Computed values

According to mBEEF, Ti₃Nb₃C₄ (space group P3m1) (remark: doubtful: it includes the strain energy of another functional's geometry) has an energy of formation of -0.59 eV/atom.

At the DFT-PBEsol level, PbGaF₅ (space group C2/c) shows a mean distance from the Pb site to its 4 nearest neighbours of 2.423 Å.

At the DFT-r2SCAN level, Ti₃Ta₅ (space group P4/mmm) shows a volume of 17.7 Å³/atom.

At the DFT-PBEsol level, Zr₁₂Al₅TlN₆ (space group P6̄2m) shows an energy of formation of -1.21 eV/atom.

At the HSE06+D3 level, C₈H₆Br₄ (space group P1̄) (under an applied pressure of 4 GPa) shows a longest distance from C to its first shell of neighbours of 1.473 Å and a change in volume of -20.66 %.

At the DFT-PBEsol level, magnesium tetraboride (space group Pnma) ((100) biaxial strain, ε = +1.2%) shows a hole mass (harmonic mean over directions) of 0.316 m_e, an energy relative to the unstrained cell of 2.667 meV/atom and a mean in-plane stress, positive in tension of 4.054 GPa.

According to optB86b-vdW, Cr₄NiGaS₈ (space group F4̄3m) (remark: doubtful: it includes the strain energy of another functional's geometry) has an energy of formation of -0.78 eV/atom.

At the PBEsol+DMFT level, CoCrSb (space group Pnma) shows a largest lasting moment of a d shell in the paramagnet of 2.499 μB and a largest instantaneous moment of a d shell of 3.088 μB.

At the DFT-r2SCAN level, BaNiPb₂ (space group Cmcm) (ε_[100] = -1%, uniaxial) shows a lattice constant a of 4.905 Å, a lattice constant b of 18.97 Å, a lattice constant c of 4.847 Å, a density of 8.992 g/cm³, a mean distance to the nearest neighbour of 2.871 Å and a shortest distance from Ba to its first shell of neighbours of 3.608 Å.

At the DFT-PBEsol level, Ba2SnTe3 (space group C2/c) (+1.5% biaxial strain in the (001) plane) shows a hole mass (harmonic mean over directions) of 0.945 m_e, an energy relative to the unstrained cell of 3.047 meV/atom and a mean in-plane stress, positive in tension of 0.856 GPa.

At the DFT-HSE06 level, SnAu₂SbBi₂ (space group Cm) (under an applied pressure of 1 GPa) (remark: doubtful: the k-mesh, or the interpolation on it, may be too coarse) shows a density of states within about 0.2 eV of the Fermi level of 0.294 states/eV per atom.

At the SevenNet-l3i5 (machine-learned potential) level, MgCu2ZnO4 (space group Pmm2) (Pmm2 order with 67% unlike pairs) shows an energy relative to the Pmm2 order with 100% unlike pairs of 24.18 meV/atom.

According to OFR2, HfTaW2C4 (space group C2/m) (+1.6% biaxial strain in the (001) plane) has a computed band gap of 0.00 eV.

According to DFT-PBEsol, MgLa2TiO6 (space group R-3) has a computed band gap of 3.25 eV.

According to MS1, CsAgAu₂Se₂ (space group C2/m) has a computed smallest direct gap of 2.248 eV.

Experimentally, FeCo (Pm-3m) has a volume of 11.66 Å³/atom (diffraction). At the EAM (force field) level, B2 FeCo (space group Pm-3m) shows a volume of 11.4 Å³/atom.

At the DFT-HSE06 level, La₂S₂HF (space group P6̄m2) (lattice parameters set to La₂Se₂HF values) shows a computed smallest direct gap of 3.410 eV, a hole mass (harmonic mean over directions) of 0.970 m_e, a shear modulus (Hill average) of 37.18 GPa, a Young's modulus (Hill average) of 93.11 GPa, an elastic constant C11 of 133.9 GPa and an elastic constant C12 of 64.82 GPa.

According to DFT-r2SCAN, SnGe (space group P2₁) has a transverse speed of sound in a polycrystal of 2.416 km/s and an elastic Debye temperature of 268.2 K.

At the DFT (LDA) level, C10H24Cu2N4O8 (space group P-1) (remark: not the ground state) shows a net moment of 0.00 μB/atom.

At the DFT-PBEsol level, MnPt₃Ni₄ (space group P4/mmm) ((001) biaxial strain, ε = -1%) (remark: not the ground state) shows a density of states within about 0.2 eV of the Fermi level of 1.443 states/eV per atom, a spin polarisation near the Fermi level of -22.01 %, a largest spin moment on one atom of 3.315 μB, a magnetocrystalline anisotropy (positive for an easy axis) of 0.235 meV/atom, a magnetocrystalline anisotropy per volume (positive for an easy axis) of 3.015 MJ/m³ and an orbital moment of the most magnetic element of 0.006 μB.

At the DFT-HSE06 level, NbIr3 (space group Pm-3m) shows a density of states within about 0.2 eV of the Fermi level of 0.237 states/eV per atom, a mean Fermi velocity of 8.210 10⁵ m/s, a shear modulus (Hill average) of 242.7 GPa, a Young's modulus (Hill average) of 593.4 GPa, an elastic constant C11 of 608.7 GPa and an elastic constant C12 of 230.3 GPa.

At the ωB97X level, C₆H₁₀O₆ (space group C2) (under an applied pressure of 4 GPa) shows a computed band gap of 11.34 eV.

At the r2SCAN+rVV10 level, InNF (space group C2/m) shows a hole mass (harmonic mean over directions) of 1.340 m_e.

According to DFT-PBEsol, Ga₂Al₂As₃Sb (space group R3m) has an elastic constant C44 of 31.99 GPa, a Poisson's ratio (Hill average) of 0.265, a Vickers hardness (empirical estimate) of 5.355 GPa, a longitudinal speed of sound in a polycrystal of 4.909 km/s, a transverse speed of sound in a polycrystal of 2.776 km/s and an elastic Debye temperature of 317.1 K.